Calculated properties

Q: What does DFT-PBEsol give for ZrPt3Si3Ge (Pm)?
A: The lattice parameter a is 5.657 Å, the lattice constant b is 3.826 Å, the c-axis lattice parameter is 5.938 Å, the crystallographic density Dx is 10.96 g/cm^3, the mean nearest-neighbour distance is 2.481 Å and the angle between the a and c axes of the conventional cell is 100.9 °.

Task: estimate the DFT-PBE result for Nd2Mn4Al3 intermetallic (Cmce, no. 64).
Answer: lattice parameter a 5.680 Å, lattice constant b 15.98 Å and c-axis lattice parameter 7.329 Å

Task: estimate the PBE+U result for Eu2MnSi2O7 (P-421m).
Answer: lattice parameter a 8.230 Å and c-axis lattice parameter 5.228 Å
Experiment gives it a = 8.139, c = 5.163 Å (295 K, powder XRD).

Task: estimate the DFT-r2SCAN result for ruthenium cobalt nickel silicide (RuCoNiSi6) (I4mm, no. 107) (external pressure of 6 GPa).
Answer: lattice parameter a 3.731 Å, c-axis lattice parameter 16.76 Å, crystallographic density Dx 5.511 g/cm^3, mean nearest-neighbour distance 2.296 Å, d_min(Co–first shell) 2.263 Å and largest Co–ligand distance in the first coordination shell 2.289 Å

Q: What does DFT-PBE give for palladium nickel silicide (Pd3Ni5Si8) (Pm, no. 6) ((010) biaxial strain, ε = +3%)?
A: The lattice parameter a is 8.151 Å, the lattice constant b is 3.240 Å, the c-axis lattice parameter is 8.181 Å, the crystallographic density Dx is 6.463 g/cm^3, the mean nearest-neighbour distance is 2.347 Å and the d_min(Si–first shell) is 2.296 Å.

Task: estimate the DFT-PBEsol result for SiSn (P63mc, no. 186) (uniaxial strain ∥ [1-100]: +1%).
Answer: lattice parameter a 4.254 Å, c-axis lattice parameter 6.951 Å, crystallographic density Dx 4.504 g/cm^3, mean nearest-neighbour distance 2.596 Å, d_min(Sn–first shell) 2.596 Å and largest Sn–ligand distance in the first coordination shell 2.607 Å

Task: estimate the DFT-PBEsol result for Pb5SSe4 (I4/mmm, no. 139) ((110) biaxial strain, ε = -2.25%).
Answer: lattice parameter a 4.249 Å, c-axis lattice parameter 29.63 Å, crystallographic density Dx 8.593 g/cm^3, mean nearest-neighbour distance 2.940 Å, d_min(Pb–first shell) 2.890 Å and largest Pb–ligand distance in the first coordination shell 3.045 Å

Task: estimate the DFT-r2SCAN result for mercury zinc telluride (HgZn7Te8) (Pm, no. 6).
Answer: lattice parameter a 7.555 Å, lattice constant b 4.363 Å, c-axis lattice parameter 14.47 Å, crystallographic density Dx 5.934 g/cm^3, mean nearest-neighbour distance 2.654 Å and angle between the a and c axes of the conventional cell 100.0 °

Q: What does DFT-PBE give for Cu3Al intermetallic (P4/mmm, no. 123) (uniaxial strain ∥ [001]: -4.5%)?
A: The lattice parameter a is 3.756 Å, the c-axis lattice parameter is 3.577 Å, the crystallographic density Dx is 7.161 g/cm^3, the mean nearest-neighbour distance is 2.593 Å, the d_min(Al–first shell) is 2.593 Å and the largest Al–ligand distance in the first coordination shell is 2.656 Å.

Task: estimate the PBE+D3(BJ) result for Sb2Se2Te (R-3m) (+1% biaxial strain in the (0001) plane).
Answer: lattice parameter a 4.150 Å, c-axis lattice parameter 28.26 Å, crystallographic density Dx 6.252 g/cm^3, mean nearest-neighbour distance 2.890 Å, d_min(Te–first shell) 3.140 Å and largest Te–ligand distance in the first coordination shell 3.140 Å
Measurements on unstrained Sb2Se2Te (tetradymite type, R-3m) find a = 4.115 Å.

Task: estimate the DFT-PBEsol result for monoclinic LiYO2 (uniaxial strain ∥ [010]: -3.6%).
Answer: lattice parameter a 6.239 Å, lattice constant b 5.872 Å, c-axis lattice parameter 6.366 Å, crystallographic density Dx 4.199 g/cm^3, mean nearest-neighbour distance 1.955 Å and d_min(Y–first shell) 2.190 Å
Experiment gives LiYO2 (P21/c) a = 6.116, b = 6.189, c = 6.197 Å (structure determination, on the paper's own axes). Experiment gives unstrained LiYO2 (phase not stated) a density of 4.12 g/cm³.

Q: What does DFT-PBEsol give for Mo4GaSe4S4 (Cm) (-0.75% uniaxial strain along [001])?
A: The lattice parameter a is 11.93 Å, the lattice constant b is 7.031 Å, the c-axis lattice parameter is 6.876 Å, the crystallographic density Dx is 6.234 g/cm^3, the mean nearest-neighbour distance is 2.365 Å and the d_min(Mo–first shell) is 2.323 Å.

Task: estimate the DFT-PBEsol result for SrBiNO2 (I4/mcm) (at 7.5 GPa).
Answer: lattice parameter a 5.776 Å, c-axis lattice parameter 8.335 Å, crystallographic density Dx 8.183 g/cm^3, mean nearest-neighbour distance 2.192 Å, d_min(N–first shell) 2.084 Å and largest N–ligand distance in the first coordination shell 2.084 Å

Q: What does DFT-PBEsol give for tungsten rhenium oxide (W2ReO9) (P-3m1, no. 164)?
A: The lattice parameter a is 5.367 Å, the c-axis lattice parameter is 6.570 Å, the crystallographic density Dx is 7.072 g/cm^3, the mean nearest-neighbour distance is 1.886 Å, the d_min(O–first shell) is 1.880 Å and the largest O–ligand distance in the first coordination shell is 1.917 Å.

Task: estimate the DFT-PBEsol result for indium copper oxide (InCuO) (C2/c, no. 15).
Answer: lattice parameter a 6.791 Å, c-axis lattice parameter 9.976 Å, crystallographic density Dx 6.031 g/cm^3, mean nearest-neighbour distance 1.993 Å and angle between the a and c axes of the conventional cell 104.4 °

Q: What does DFT-PBEsol give for bcc elemental iron?
A: The lattice parameter a is 2.802 Å, the crystallographic density Dx is 8.429 g/cm^3 and the mean nearest-neighbour distance is 2.427 Å.
In experiments on it, a = 2.87 Å (298 K) and the density is 7.9 g/cm³ (α bcc).